Calculations on an isolated sheet of MoSSe (uniaxial ε = +3.6% along the shortest lattice translation) with DFT-HSE06 yield a theoretical energy band gap of 1.77 eV.
With HSE06@PBE, we obtain for Ga2TeSe [P3m1] (at 2 GPa) a theoretical energy band gap of 0.95 eV. In the lab, GaTe0.5Se0.5 (alloy, monoclinic, C2/m) shows a band gap of 1.8 eV (nanostructure, photoluminescence).
With DFT-r2SCAN, we obtain for A15 PbV3 a theoretical energy band gap of 0.00 eV. Experiment gives it a band gap of 0 eV (A15, a metal, no gap).
Calculations on C4GeSi3 [P3m1] (external pressure of 10 GPa) with HSE06@PBE yield a theoretical energy band gap of 2.03 eV.
With DFT (LDA), we obtain for antimony telluride [R-3m] ((0001) biaxial strain, ε_∥ = +3%, ε_⊥ = 0) a theoretical energy band gap of 0.00 eV. In the lab, unstrained Sb2Te3 (R-3m) shows a band gap of 0.3 eV (300 K).
With rev-vdW-DF2, we obtain for BInP2 [R3m] ((0001) biaxial strain, ε_∥ = +2.4%, ε_⊥ = 0) (remark: doubtful: the gap is so narrow that the bands may be crossed or inverted) a theoretical energy band gap of 0.11 eV.
Calculations on GeSe2Sn [R-3m] ((0001) biaxial strain, ε = +0.5%) with DFT (LDA) yield a theoretical energy band gap of 0.00 eV.
Calculations on 4H-germanium [P63/mmc] ((0001) biaxial strain, ε = +2%) with DFT-HSE06 (remark: doubtful: the step to a band edge, which was taken from another method's bands, may not hold here) yield a theoretical energy band gap of 0.00 eV.
Calculations on GaN2Sc [P-4m2] with PBE0 yield a theoretical energy band gap of 3.71 eV.
Calculations on 3R-molybdenum disulfide [R3m] ((0001) biaxial strain, ε = +1.5%) with PBE+D3(BJ) yield a theoretical energy band gap of 0.68 eV.
With revTPSS, we obtain for GeN4SiSn [Pm] a theoretical energy band gap of 1.80 eV.
With HSEsol, we obtain for LaScAl2O6 [I-42m] (at 1.5 GPa) a theoretical energy band gap of 4.61 eV.
With PBE0, we obtain for CdCl4Ni [C2/m] (+2.4% strain along [010], no Poisson relaxation) a theoretical energy band gap of 5.08 eV.
With DFT-r2SCAN, we obtain for Al3N5Y2 [Immm] a theoretical energy band gap of 1.59 eV.
With HSE06@PBE, we obtain for GaAl2N3 [Pm] (+1% uniaxial strain along [010]) a theoretical energy band gap of 4.29 eV. When GaAl2N3 (alloy, P63mc) is measured, the band gap is 4.87 eV (film, optical transmittance and reflectance).
Calculations on NaMnBi [P4/nmm] (-1.5% biaxial strain in the (110) plane) with vdW-DF-cx yield a theoretical energy band gap of 0.42 eV.
Calculations on cubic cesium lead bromide [Pm-3m] (under uniaxial strain of -1.5% in the [110] direction) with DFT-r2SCAN yield a theoretical energy band gap of 1.83 eV.
With DFT-PBE, we obtain for GePd3SnZn3 [Pm] ((001) biaxial strain, ε = +2.4%) a theoretical energy band gap of 0.00 eV.
With DFT-r2SCAN, we obtain for GeSiTi2 [P-6m2] ((0001) biaxial strain, ε = -2.4%) a theoretical energy band gap of 0.00 eV.
With HSE06@PBE, we obtain for an isolated sheet of GaInSSe (in-plane uniaxial ε = +1.2%, ⊥ shortest lattice translation) a theoretical energy band gap of 2.07 eV.
With HSE06@PBE, we obtain for rock-salt NaCl [Fm-3m] a theoretical energy band gap of 6.28 eV. In experiments on it, the band gap is 8.5 eV (NaCl type).
Calculations on MoS8Ta2W [P3m1] ((0001) biaxial strain, ε_∥ = -1.5%, ε_⊥ = 0) with PBE+D3(BJ) yield a theoretical energy band gap of 0.00 eV.
With DFT-r2SCAN, we obtain for HgCdSeTe [Pmm2] (-3% biaxial strain in the (010) plane) (remark: doubtful: the gap is so narrow that the bands may be crossed or inverted) a theoretical energy band gap of 0.11 eV.
Calculations on O6Sr2TiZr [Fm-3m] (cell parameters taken from Ba2ZrTiO6) with DFT-PBE yield a theoretical energy band gap of 2.40 eV.
Calculations on Hg2Pb2S5Sn [R3m] with DFT-PBEsol (remark: doubtful: the gap is so narrow that the bands may be crossed or inverted) yield a theoretical energy band gap of 0.11 eV.
With HSE06@PBE, we obtain for Al3N8Ta3 [Pm] ((001) biaxial strain, ε_∥ = +1.5%, ε_⊥ = 0) a theoretical energy band gap of 3.30 eV.
Calculations on 2H-SSeW with DFT-r2SCAN yield a theoretical energy band gap of 0.92 eV. Experimentally, SSeW (P3m1) has an optical gap of 1.84 eV (film, 1 layer, photoluminescence band centre).
Calculations on Mg3P4Sb2 [P-43m] with r²SCAN+rVV10 yield a theoretical energy band gap of 0.00 eV.
With DFT-PBE, we obtain for an isolated sheet of Hf2Se6V a theoretical energy band gap of 0.00 eV.
Calculations on Mn6N2PdRu [P4/mmm] ((001) biaxial strain, ε = +1.5%) with DFT-PBEsol (remark: doubtful) yield a theoretical energy band gap of 0.00 eV.
Calculations on CuLi3O3 [P42/mnm] with B3LYP yield a theoretical energy band gap of 3.08 eV. In the lab, CuLi3O3 (phase not stated) shows a band gap of 0.88 eV (298 K, n-type).
Calculations on Ag2Ru [Fm-3m] with DFT-PBE yield a theoretical energy band gap of 0.00 eV.